DFT results

Crystal & Space group & Case & Functional & Remark & Work function [eV] & experimental value \\
\hline
Ta2CrSi6 & C222 & (001) surface, 19.4 Å film & PBEsol & doubtful & 3.9 & - \\
L10 NiFe & P4/mmm & (110) surface, 7.0 Å film & PBEsol & - & 4.7 & - \\
HfPdSi & Pnma & (010) surface, 5.8 Å film & AM05 & - & 4.1 & - \\
NiZnSn2 & P-3m1 & (10-10) surface, 3.6 Å film & PBEsol & - & 4.3 & - \\
Ru3Co & C2/m & (001) surface, 9.1 Å film & LDA & doubtful & 4.9 & - \\
PtIrGeSi & Pmn21 & (100) surface, 5.4 Å film & PBEsol & - & 4.8 & - \\
Au1 Cu1 In1(001) surface & Cmcm & slab thickness = 11.3 Å & PBE+D3(BJ) & - & 4.5 & - \\
C1 Si3(11$\bar{2}$0) surface & R3m & slab thickness = 6.6 Å & PBEsol & - & 4.8 & - \\
Cu2 S4 W1 & - & As replacing S ($\mathrm{As_{S}}$) in a sheet, with 25% arsenic & HSE03 & doubtful & 5.9 & - \\
Ni1 Si1(100) surface & Pmmn & slab thickness = 8.9 Å & r²SCAN & - & 4.8 & Ni1 Si1 (Pnma): work function = 4.84 eV \\
CoPd5I2 & I4/mmm & sheet, 1 layer & LDA & - & 4.6 & - \\
1T-TaS$_{2}$ & - & sheet, number of layers: 4 & r²SCAN & - & 5.2 & TaS2 (P-3m1): work function = 5.2 eV \\
beta-Ta$_{2}$N(10$\bar{1}$0) surface & - & slab thickness = 9.1 Å & PBEsol & - & 4.1 & - \\
Zr & - & (11-20) film, about 8 Å thick, with Hf for the outermost Zr & LDA & doubtful & 3.4 & - \\
NiTi2 & Fm-3m & (111) surface, 16.9 Å film & PBE & - & 3.0 & - \\
gamma TiAl(110) surface & - & slab thickness = 12.0 Å & r²SCAN & - & 4.1 & - \\
Ge4 Sc1 Ta1(110) surface & F222 & slab thickness = 6.7 Å & PBE & - & 4.4 & - \\
PtSTe & P3m1 & sheet, 4 layers & PBE & doubtful & 3.9 & - \\
Sr & Im-3m & (110) surface, 9.9 Å film & PBEsol & - & 2.5 & Sr (phase not stated): work function = 2.59 eV (polycrystal, less well substantiated, thermionic) \\
Co1 P1 W1(001) surface & Pnma & slab thickness = 10.0 Å & r²SCAN & - & 4.3 & - \\
Ag & R-3m & (11-20) surface, 5.7 Å film & PBEsol & - & 4.3 & Ag (phase not stated): work function = 4.3 eV (average of many determinations) \\
As2 Mn1 Y1(100) surface & P4/nmm & slab thickness = 7.7 Å & PBE & - & 3.8 & - \\
Hg3 Li1(0001) surface & P6$_{3}$/mmc & slab thickness = 9.6 Å & r2SCAN+D3(BJ) & - & 3.9 & - \\
La2TeI2 & R-3m & sheet, 2 layers & revPBE+D3(BJ) & - & 3.7 & - \\